ordered PbSe0.75Te0.25 in Cm | GFN1-xTB (tight binding) (remark: doubtful: the cells may differ in a second way, such as a distortion that only some of them made, so their differences needn't come from the stated change) | volume: 27.8 Å³/atom
Nb2NiAl3 in P63/mmc, -2.4% biaxial strain in the (10-10) plane | r²SCAN | volume: 14.2 Å³/atom
Ac2HfN2Te2 in I4/mmm | mBEEF | volume: 25.3 Å³/atom
ordered Sc2In0.5Al0.25Ga0.25 in Imm2 | PBEsol | volume: 21.3 Å³/atom
Ca6SSe3Te2 in C2/m | HSE06 | volume: 27.8 Å³/atom
Au2AgIn in I4/mmm | rSCAN | volume: 18.5 Å³/atom
ordered Ga0.6In0.4P0.4Sb0.6 in I-4m2 | SevenNet-l3i5 (machine-learned potential) | volume: 28.3 Å³/atom
ordered PbZnS1.5Se0.5 in R3m | PBEsol | volume: 21.2 Å³/atom
Y4PtGa3 in Imm2, 2 GPa | PET-MAD-S 1.6 (machine-learned potential) | volume: 22.9 Å³/atom
Y6WO12 in R-3 | PBEsol | volume: 13.3 Å³/atom; vs experiment: volume = 13.45 Å³/atom (diffraction)
FeTi2S4 in Fd-3m, 6 GPa | PET-OMat-S (machine-learned potential) | volume: 16.4 Å³/atom
CaAuIn in Pnma, 3 GPa | PET-OMAD-S (machine-learned potential) | volume: 22.2 Å³/atom; vs experiment: CaAuIn (Pnma) at ambient pressure: volume = 23.72 Å³/atom (diffraction)
MgMnRu4Ga2 in P4/mmm, 2.5 GPa | PBEsol | volume: 13.3 Å³/atom
YMn2Co2 in I4/mmm | PBEsol (remark: doubtful) | volume: 14.5 Å³/atom
CBrN in Pmmn | rVV10 | volume: 21.4 Å³/atom
SrLiSb in P63/mmc | WC | volume: 27.4 Å³/atom; vs experiment: SrLiSb (Pnma): volume = 27.29 Å³/atom (diffraction)
Nb2Ti3V4 in P-3m1, (0001) plane strained biaxially by +1% | PBEsol | volume: 15.3 Å³/atom
Ti4AlN3 MAX phase | LDA+U | volume: 11.0 Å³/atom; vs experiment: volume = 11.33 Å³/atom (diffraction)
Nb3RuMo4 in P4/mmm | HSE06 | volume: 16.0 Å³/atom
PdCo2Sn4 in C2/m, -0.8% biaxial strain in the (100) plane | HISS | volume: 17.9 Å³/atom
FeHfF6 in R-3 | PBEsol | volume: 16.3 Å³/atom
GdPtSi in I41md | PBEsol | volume: 19.9 Å³/atom
ordered GeS0.25Te0.75 in R3m, (0001) plane strained biaxially by +1% | r²SCAN | volume: 26.7 Å³/atom
hexagonal La2O3 | PET-OMat-S (machine-learned potential) | volume: 16.6 Å³/atom; vs experiment: La2O3 (Ia-3): volume = 18.62 Å³/atom (diffraction)
Chevrel-phase UMo6S8, (10-10) plane strained biaxially by +1% | PBEsol | volume: 17.3 Å³/atom
CuAuInAlTe4 in I-4 | optPBE-vdW | volume: 31.5 Å³/atom
Fe3Co3Ni in Fmm2 | MACE-MPA-0 (machine-learned potential) | volume: 11.5 Å³/atom
GaBiS4 in Cmmm | r²SCAN | volume: 23.0 Å³/atom
Pd3TaTeSe7 in Pm | HSE06+D3(BJ) | volume: 20.3 Å³/atom
BaCrS2 in P4/nmm, (001) plane strained biaxially by +3% | MACE-MPA-0 (machine-learned potential) | volume: 25.8 Å³/atom
Pt5PbP in P4/mmm | PBEsol | volume: 16.2 Å³/atom
In3Al2N4As in Imm2, (001) plane strained biaxially by +0.8% | PET-MAD-S 1.6 (machine-learned potential) | volume: 15.4 Å³/atom